Calculated properties

Q: What does DFT (r2SCAN) give for Pa2ZnAs4 (space group I-42d)?
A: The mass per unit volume is 8.85 g/cm³, the energy relative to competing phases is 195 meV per atom and the cohesive energy is 4.39 eV/atom.

Q: What does a fit to the RPA's screening (on r²SCAN's bands) give for Cs2AgBiF6 (space group Fm-3m)?
A: The range-separation parameter is 1.30 Å⁻¹.

Q: What does DFT (r2SCAN) give for Ba2Cd9Zn8 (space group R-3m)?
A: The ΔEf is -0.13 eV/atom.

Task: estimate the DFT (r2SCAN) result for V3WMn8Al2Si2 (space group P4/mmm).
Answer: mass per unit volume 6.75 g/cm³ and total DOS at the Fermi energy 0.33 per eV per atom

Task: estimate the DFT (r2SCAN) result for Sr2Ir3Pt3B4 (space group P6/mmm).
Answer: magnetic moment per atom 0.00 Bohr magnetons per atom

Task: estimate the r²SCAN+U result for Tl2CoI4 (space group P2_1).
Answer: magnetic moment per atom 0.00 Bohr magnetons per atom

Task: estimate the hybrid DFT (HSE06) result for LiCu3ZrSe4 (space group P-43m).
Answer: calculated direct gap Eg^dir 2.92 eV

Task: estimate the r²SCAN+rVV10 result for LiFeScS3 (space group P6_322).
Answer: maximum altermagnetic spin splitting 0.62 eV and stabilization energy of the best altermagnetic state over the best non-altermagnetic state 24.8 meV per magnetic atom

Task: estimate the DFT (r2SCAN) result for TlPbP2Se6 (space group Pc).
Answer: ΔEf -0.31 eV/atom

Task: estimate the DFT (r2SCAN) result for TaW7H (space group Pmm2).
Answer: modulus of rigidity 135 GPa and Young's modulus 354 GPa

Task: estimate the DFT (PBE) result for CaRh3B2 (space group P6/mmm).
Answer: ΔEf -0.62 eV/atom

Task: estimate the DFT (PBE) result for K6AsI3 (space group R3).
Answer: ΔEf -0.98 eV/atom

Q: What does DFT (PBEsol) give for alpha-molybdenum trioxide (compare: structure)?
A: The V_PBEsol is 13.82 Å³/atom and the PBEsol formation energy is -1.938 eV/atom.
In the lab, it shows a volume of 12.68 Å³/atom (293 K, diffraction) and a formation enthalpy of -180.3 kcal/mol (orthorhombic MoO3 type, 298 K).

Task: estimate the r²SCAN+U result for titanium tetrafluoride (TiF4) (space group I4/mmm).
Answer: ΔEf -3.53 eV/atom
Experimentally, TiF4 (amorphous) has a formation enthalpy of -1649 kJ/mol.

Task: estimate the DFT (r2SCAN) result for calcium orthogermanate (Ca2GeO4) (space group Pnma).
Answer: calculated bandgap 4.33 eV

Q: What does DFT (PBE) give for BaVO2N (space group Cmc2_1)?
A: The calculated bandgap is 2.56 eV.

Task: estimate the an estimate of Ce³⁺'s light (PBEsol ΔSCF and a learned potential's force constants) result for elpasolite Cs2NaLuF6.
Answer: estimated Stokes shift of the Ce³⁺ emission 0.16 eV and estimated spectral width of each of the two luminescence bands of trivalent cerium at 300 K 160 meV

Q: What does r²SCAN+U give for NaV2WO8 (space group P2)?
A: The ΔEf is -2.30 eV/atom.

Task: estimate the DFT (r2SCAN) result for NaCuFe2S4 (space group P1).
Answer: ΔEf -0.69 eV/atom

Q: What does DFT (r2SCAN) give for Ta3Co2Ge3C (space group P6_3/mcm)?
A: The mass per unit volume is 12.23 g/cm³, the energy relative to competing phases is 217 meV per atom, the cohesive energy is 6.09 eV/atom and the total DOS at the Fermi energy is 0.26 per eV per atom.

Q: What does hybrid DFT (HSE06) give for Ba3FeO4 (space group P6_3/m)?
A: The calculated bandgap is 3.21 eV.

Q: What does r²SCAN+rVV10 give for TlLaO2 (space group P-3m1)?
A: The ΔEf is -2.57 eV/atom.

Task: estimate the DFT (r2SCAN) result for YPS (space group P21/m).
Answer: mass per unit volume 4.20 g/cm³, energy relative to competing phases -39 meV per atom and cohesive energy 5.29 eV/atom

Q: What does DFT (r2SCAN) give for NaFe2O3 (space group P-1)?
A: The largest site-resolved magnetic moment is 3.59 Bohr magnetons, the saturation magnetic polarisation Js is 0.02 T, the magnitude of the spin polarisation of the Fermi-level density of states is 4 % and the magnetic energy difference ΔE = E_other − EFM (lowest-energy other order) is -16 meV per magnetic atom.

Q: What does DFT (PBE) give for BaLaScO4 (space group Cmcm)?
A: The cell volume per atom is 15.9 Å³/atom.

Task: estimate the the RPA on formation and cohesion (on PBE's orbitals) result for lithium nitride (Li3N) (space group P6/mmm).
Answer: ΔEf^RPA -0.43 eV/atom and cohesive energy E_coh from ACFDT-RPA 2.74 eV/atom
Experimentally, Li3N (P6/mmm) has a formation enthalpy of -164.6 kJ/mol (298 K).

Q: What does G0W0@r²SCAN give for calcium hexafluorosilicate (CaSiF6) (space group R-3)?
A: The minimum direct band gap Eg (G0W0 on r2SCAN) is 13.14 eV and the difference between the direct and fundamental band gaps (G0W0 from r2SCAN) is 0.03 eV.

Task: estimate the DFT (r2SCAN) result for sodium aurate (NaAuO2) (space group C2/c).
Answer: ΔEf -0.84 eV/atom

Task: estimate the r²SCAN+rVV10 result for ordered InSb0.25As0.75 (space group P-43m).
Answer: mass per unit volume 5.63 g/cm³, energy relative to competing phases 18 meV per atom and cohesive energy 3.12 eV/atom

Task: estimate the hybrid DFT (HSE06) result for AgNiCl3 (space group R-3c).
Answer: calculated bandgap 3.45 eV

Q: What does DFT (r2SCAN) give for SrCu2P4 (space group I4/mmm)?
A: The calculated bandgap is 0.00 eV.

Q: What does r²SCAN+U give for MnTi6TeO16 (space group Cmmm)?
A: The cell volume per atom is 10.7 Å³/atom.